DFT results

- Y2Cu6B [Fm-3m]: PBEsol mean atomic volume 14.5 Å3/atom
- Cs2OsO2Br4 [C2/m]: PBEsol E_form -1.27 eV/atom
- ZrRuIrSi2 [I-4m2]: PBEsol+DMFT highest long-lived on-site d-electron moment in the paramagnetic (PM) phase 0.060 μB, max. instantaneous d moment 1.402 μB, quasi-particle mass in units of the bare band mass 1.035
- Ba3Hf2PbO9 [P-3m1]: PBEsol (remark: doubtful: two programs disagree under PBEsol) static relative permittivity 45.3
- Li2O [P42/mnm]: r2SCAN lowest ω_opt(Γ) (< 0 if imaginary) 153.1 cm-1, one-third of the trace of the high-frequency dielectric tensor 2.812, orientationally averaged refractive index in the long-wavelength limit 1.677, optical anisotropy Δn (ne − no) -0.126 [experimental value: Li2O (Fm-3m): electronic permittivity = 2.68 (infrared reflectivity); Li2O (antifluorite (C1), Fm-3m): refractive index = 1.644 (at 589 nm)]
- V3IrRh2 [C2/m]: rVV10 (remark: doubtful: it includes the strain energy of another functional's geometry) E_form -0.38 eV/atom
- MgCu2GeTe4 [I-42m]: PET-OMat-S (machine-learned potential) (remark: without LO-TO splitting) highest Γ-point phonon frequency 253 cm-1
- Cs2KAuF6 [Fm-3m], on the lattice of Cs2KCuF6: SCAN (remark: doubtful: a missing or small moment may come from starting with too little spin, or none) near-Fermi-level density of states (DOS, window half-width ≈ 0.2 eV) 1.006 states/eV per atom
- In4GaNAs4 [I-4]: PET-OMAD-S (machine-learned potential) mean atomic volume 24.1 Å3/atom
- Ge3Pb3C2 [Pmm2]: r2SCAN E_form 0.55 eV/atom
- GaAl4AsSb4 [R3m]: HSE06 E_form -0.31 eV/atom
- GaAl3N3As [Amm2], cell parameters taken from GaAl3N3P: OFR2 calculated bandgap 0.00 eV
- K2ZrO3 [Cmmm]: r2SCAN E_form -2.55 eV/atom
- KSrSb [P4/nmm]: r2SCAN mean atomic volume 44.3 Å3/atom
- CaCu2GeSi [I4mm]: r2SCAN phonon-limited in-plane resistivity ρab at 300 K 10.79 micro-ohm cm, ρph(300 K) along c 7.101 micro-ohm cm, electron-phonon interaction constant lambda 0.284, electron mean free path at 300 K 13.83 nm
- PtCoNi2Si2 [P4mm]: RPA@r²SCAN E_form -0.42 eV/atom
- CsAgPo [P4/nmm], +3% biaxial strain parallel to (001): PBEsol total energy per atom referenced to zero strain 5.903 meV/atom, average of the two in-plane principal stresses (tension taken as positive) 0.869 GPa
- Au3In [Pm-3m]: r2SCAN calculated bandgap 0.00 eV
- Sc3PTe2 [I4/mmm]: r2SCAN mean atomic volume 23.5 Å3/atom
- ScZr3 [P4/mmm]: HSE12 calculated bandgap 0.00 eV
- ordered GaP0.6Sb0.4 [R3m], ε_[11-20] = -0.8%, uniaxial: SevenNet-0 (machine-learned potential) lowest ω_opt(Γ) (< 0 if imaginary) 28.27 cm-1
- Y6AlGaSe4 [C2/m], +1% biaxial strain parallel to (001): r2SCAN cell parameter a 7.154 Å, cell length b 12.89 Å, unit cell dimension c 7.043 Å, ρ 5.204 g cm⁻³, mean nearest-neighbour (NN) spacing 2.911 Å, shortest Al nearest-neighbour distance 2.940 Å
- ScPd5Sb [P4/mmm]: PBEsol K0 157 GPa
- Mo3Pt [Pm-3n], cell parameters taken from Nb3Pt: PBEsol+DMFT highest long-lived on-site d-electron moment in the paramagnetic (PM) phase 0.171 μB, max. instantaneous d moment 1.820 μB, quasi-particle mass in units of the bare band mass 1.161